PbSiCTe (R3m)
functional: HSE06@PBE
calculated band gap: 0.55 eV

SnSi3C4 (P3m1), (11-20) surface, 8.1 Å film
functional: HSE06
calculated band gap: 0.95 eV

orthorhombic tantala (#65)
functional: HSE06@PBE
calculated band gap: 3.98 eV
measured: Ta2O5 (phase not stated): band gap = 4.0 eV (n-type)

orthorhombic GaInS2 (#31)
functional: HSE06@PBE
calculated band gap: 2.11 eV

monoclinic AlBN2 (#8)
functional: HSE06@PBE
calculated band gap: 3.70 eV

LiSrSb (Pnma), (010) surface, 7.1 Å film
functional: LDA
calculated band gap: 1.09 eV

rutile HfO2 (P42/mnm), (100) surface, 12.0 Å film
functional: LDA
calculated band gap: 3.92 eV
measured: bulk HfO2 (phase not stated): band gap = 5.68 eV (approximate value)

VSi2, (0001) film, about 10 Å thick
functional: WC
calculated band gap: 0.00 eV

monoclinic Al3As3GaInP2 (#8)
functional: HSE06@PBE
calculated band gap: 2.07 eV

InGaAlAs3 (P3m1), (11-20) surface, 6.2 Å film
functional: HSE06
calculated band gap: 1.01 eV

Ga2AlNAs2 (I-4m2), (100) surface, 5.6 Å film
functional: PBEsol
calculated band gap: 0.00 eV

monoclinic Mo2S3Se (#10)
functional: PBE+D3(BJ)
calculated band gap: 0.69 eV
measured: Mo2S3Se (alloy, P63/mmc): optical gap = 1.79 eV (1 layer, photoluminescence)

InGaSe2 (P-3m1)
functional: r2SCAN+D4
calculated band gap: 0.86 eV

Ge5S7Se3, two-dimensional (2D) nanosheet
functional: HSE03
calculated band gap: 0.59 eV

rhombohedral AlGaSb2(11-20) slab (#160), film thickness 4.4 Å
functional: PBE
calculated band gap: 1.19 eV

Al2AsSb (R3m)
functional: HSE06
calculated band gap: 1.10 eV

rutile germania(001) slab (#136), film thickness 8.7 Å
functional: PBE0@PBE
calculated band gap: 3.14 eV
measured: bulk GeO2 (rutile, P42/mnm): band gap = 4.6 eV

ZnSiN2 (R3m)
functional: HSE06@PBE
calculated band gap: 2.06 eV

hexagonal Cl6LaY (#174)
functional: PBE0
calculated band gap: 6.35 eV

2H-molybdenum ditelluride (#194), two-dimensional (2D) nanosheet, thickness of 2 layers
functional: PBE0@PBE
calculated band gap: 2.02 eV
measured: MoTe2 (P63/mmc): optical gap = 1.1 eV (nanostructure, 1 layer, absorption spectrum)

fcc zirconium(111) slab, film thickness 5.1 Å
functional: PBE
calculated band gap: 0.00 eV
measured: bulk Zr (hexagonal, P63/mmc): band gap = 0 eV (a metal, no gap)

α-germanium selenide, two-dimensional (2D) nanosheet, 1L nanosheet
functional: HSE06@PBE
calculated band gap: 1.63 eV
measured: GeSe (Pnma): band gap = 1.26 eV (nanostructure, 4 layers, diffuse reflectance)

rock-salt sodium chloride
functional: WC
calculated band gap: 4.91 eV
measured: band gap = 8.8 eV (single crystal, approximate, from Wannier-Mott exciton series limit)

3R-MoS2 (R3m), sheet, 1 layer
functional: HSE06@PBE
remark: doubtful: the step to a band edge, which was taken from another method's bands, may not hold here
calculated band gap: 2.44 eV